Simulation summary

Calculations on Nb2O5 (C2/m, No. 12) with MACE-MPA-0 (machine-learned potential) yield a formation enthalpy of -2.64 eV atom⁻¹. As measured, Nb2O5 (phase not stated) has a formation enthalpy of -454 kcal/mol (298 K). With HSE06, we obtain for a substitutional germanium impurity at the aluminum site in Al2NaKSi2 (P4mm, No. 99) (on 1 of 16 sublattice sites) a theoretical largest spacing between adjacent energy levels near the Fermi level of 0.207 eV. Calculations on Si3GeO8 (P-4, No. 81) with HSE06 yield a crystal density of 2.530 g cm⁻³, an average nearest-neighbor distance of 1.623 Å, a unit-cell edge length a of 5.016 Å, a lattice constant c of 7.431 Å, a mean bond length at the Si site for 4-fold coordination of 1.614 Å and a mean bond length at the Ge site for 4-fold coordination of 1.722 Å. With PBEsol, we obtain for a neutral missing lanthanum atom (next to 1 P and 5 Se) in La5PSe4 (I4/mmm, No. 139) (pure-element reservoirs, 30-atom supercell) a ΔEf of 3.04 eV. With HSE06, we obtain for the (110) facet of Al2FeMn (Fm-3m, No. 225) (d_slab = 4.1 Å) a theoretical electronic band gap of 0.00 eV. Calculations on the (0001) facet of Mo3RbSe3 (P63/m, No. 176) (d_slab = 8.9 Å) with HLE16 yield an EA of 5.05 eV. Calculations on a substitutional selenium impurity at the phosphorus site in CuPS (Pnma, No. 62) (on 1 of 8 sublattice sites) with MS1 (remark: doubtful: it includes the strain energy of another functional's geometry) yield a ΔE_sub of 1.35 eV. Calculations on Ni6CdSrO8 (Pm-3, No. 200) with OFR2 yield a volume of 10.1 Å³/atom. Calculations on the (001) surface of CsAuSe3 (C2/c) (14.1 Å film) with TASK yield a theoretical direct gap Eg,dir of 2.351 eV. Calculations on Zn3Cu2Ca (P6/mmm, No. 191) with r2SCAN+SOC yield a DOS within ~0.4 eV of EF of 0.422 states/eV per atom. Calculations on neutral antisite selenium on the sulfur sublattice in a sheet of GaIn3Se3S (32-atom supercell) with HISS yield a theoretical largest spacing between adjacent energy levels near the Fermi level of 2.719 eV and a theoretical energy gap between occupied and unoccupied states of 2.719 eV. Calculations on Cd substituting for Ag in K2AgSb (Cmcm) (1 in 8) with mBEEF (remark: doubtful: the moment doesn't fit the electron count, so bands are partly filled on this k-mesh) yield a total magnetic moment per cell of 0.751 μ_B and a maximum atom-resolved spin moment of 0.056 μ_B. With r2SCAN, we obtain for the (100) facet of Pd2Pt4V (C2/m, No. 12) (d_slab = 8.6 Å) an E_vac − EF of 4.87 eV. With PBEsol, we obtain for KRhSe2 (R3m) a VRH shear modulus G of 29.26 GPa, a polycrystalline Young's modulus (Hill) of 75.12 GPa, an elastic stiffness coefficient c11 of 115.5 GPa and an elastic stiffness coefficient c12 of 44.96 GPa. With HISS, we obtain for body-centered cubic Ta a volume of 18.1 Å³/atom. In the lab, Ta (Im-3m) shows a volume of 18.06 Å³/atom (diffraction). Calculations on a substitutional sulfur impurity at the selenium site in BiYSe (P4/nmm, No. 129) (S doping level: 25%) with HSE06 (remark: doubtful: the k-mesh, or the interpolation on it, may be too coarse) yield a DOS within ~0.4 eV of EF of 0.056 states/eV per atom.